GaBeTa (space group P6$_{3}$/mmc) was studied in r2SCAN, where its volumetric mass density equals 10.72 g/cc, its E$_{hull}$ (compound itself excluded from the hull) equals 139 meV per atom, its cohesive energy per atom equals 5.05 eV per atom and its density of states at the Fermi level equals 0.19 per eV per atom.
AlMgLa$_{3}$CaO$_{8}$ (space group Amm2) was studied in HSE06, where its theoretical bandgap equals 4.28 eV.
pseudocubic Si3P4 (space group P-43m) was studied in HSE06, where its theoretical smallest valence-to-conduction band separation at the same k-point equals 1.09 eV.
Within r2SCAN, the (01-12) surface of MgSn(BO3)2 (space group R-3) is found to have a surface energy of 1.11 J m⁻².
Within HSE06, AlTeI (space group Pnnm) is found to have a theoretical bandgap of 3.10 eV.
Within r2SCAN+rVV10, rock-salt NdSb is found to have a bulk modulus K of 62 GPa.
Within r2SCAN, IrNiZr (space group P6$_{3}$/mmc) is found to have an average volume per atom of 15.0 Å³/atom.
Zr$_{4}$YN$_{4}$ (space group I4/m) was studied in r2SCAN, where its enthalpy of formation equals -1.74 eV per atom.
The (10$\bar{1}$2) face of hexagonal Co$_{2}$Ge was studied in r2SCAN (remark: perhaps lowered by a distortion), where its surface energy equals 1.40 J m⁻².
Within r2SCAN, clinoenstatite-type MgGeO$_{3}$ is found to have a bulk modulus K of 128 GPa. When MgGeO3 (C2/c) is measured, the bulk modulus is 131 GPa (high-clinoenstatite, elastic wave velocity).
Within r2SCAN, MnHfP (space group Pnma) is found to have a largest atom-resolved magnetic moment of 2.35 μ_B, a net magnetization of 0.56 T, a magnitude of the spin polarisation P at the Fermi energy of 48 % and an energy of the lowest non-ferromagnetic order relative to the ferromagnetic state of 14 meV per magnetic atom. Experimentally, it has a saturation moment per atom of 0.6667 μB (orthorhombic TiNiSi-type, 2 K, magnetometry).
Ga$_{2}$Ti$_{6}$C (space group Fm$\bar{3}$m) was studied in r2SCAN, where its volumetric mass density equals 5.34 g/cc, its E$_{hull}$ (compound itself excluded from the hull) equals 65 meV per atom, its cohesive energy per atom equals 5.11 eV per atom and its density of states at the Fermi level equals 0.92 per eV per atom.
TlSe-type TlInTe2 (space group I4/mcm) was studied in HSE06+D3, where its enthalpy of formation equals -0.44 eV per atom.
MnLiK$_{2}$H$_{6}$ (space group P$\bar{3}$m1) was studied in r2SCAN (remark: the magnetic order is undecided), where its total magnetic moment per atom equals 0.20 μB/atom.
Within r2SCAN, the (10-10) surface of wurtzite MgTe (space group P63mc) is found to have a surface energy of 0.35 J m⁻².
Within r2SCAN, MgAl (space group P4/mmm) is found to have a modulus of rigidity of 37 GPa and an E of 93 GPa.